Computed values

When NiGa [Pm-3m] (on the lattice of RuGa) is calculated with PBEsol, the C44 is 45.18 GPa, the largest single-site spin moment (m_max) is 0.000 μB, the intraband plasma frequency ωp (isotropic average) is 6.617 eV, the (ρλ)_avg over directions is 7.526 10⁻¹⁶ Ω m², the Poisson's ratio (Voigt–Reuss–Hill average) is 0.358 and the longitudinal sound velocity vl (polycrystalline) is 3.990 km/s.
When fluorite-type cobalt disilicide [Fm-3m, #225] (at p = 20 GPa) is calculated with GFN1-xTB (tight binding), the lowest zone-centre optic mode frequency (negative when imaginary) is 401.4 1/cm.
When C2 Nb1 Zr1 [P4/mmm, #123] is calculated with PET-OMAD-S (machine-learned potential), the Hill shear modulus is 154.3 GPa, the polycrystalline Young's modulus (Hill) is 383.4 GPa, the highest Γ-point phonon frequency of the simulation cell is 608.9 1/cm, the alloy formation enthalpy from the Fm-3m parent compounds ZrC and NbC is -27.92 meV atom⁻¹, the Poisson's ratio (Voigt–Reuss–Hill average) is 0.242 and the longitudinal sound velocity vl (polycrystalline) is 7.870 km/s. Experimentally, Zr0.5Nb0.5C (alloy, Fm-3m) has a Young's modulus of 451 GPa (before irradiation).
We ran HSE06 on Al1 B1 N1 P1 [P3m1, #156] (at p = 8 GPa) and found that its theoretical band-gap energy is 1.95 eV.
When ordered Sn0.375Ge0.625 [P-43m, #215] is calculated with PBEsol, the density is 5.511 g/cm³, the average nearest-neighbor distance is 2.554 Å, the cell parameter a is 6.007 Å, the mean Ge–neighbor distance (4 nearest neighbors) is 2.583 Å and the mean Sn–neighbor distance (4 nearest neighbors) is 2.635 Å.
When full-Heusler HfNi2Sn [Fm-3m] is calculated with PBEsol, the density is 11.59 g/cm³, the average nearest-neighbor distance is 2.682 Å, the cell parameter a is 6.193 Å and the average of the 8 shortest interatomic distances from the Hf site is 2.682 Å. In experiments on it, the density is 11.35 g/cm³ (AlCu2Mn type, powder, X-ray density) and a = 6.24 Å (diffraction).
When B11 ZrAg is calculated with PBEsol, the bulk resistivity at room temperature is 14.7 μΩ-cm.
We ran PET-MAD-S 1.6 (machine-learned potential) on ordered Mg0.5Zn0.5O [R-3m, #166] (+4.5% equibiaxial strain in (0001), other strain components zero) and found that its strain energy per atom is 46.27 meV atom⁻¹ and its average in-plane stress (tensile positive) is 15.78 GPa.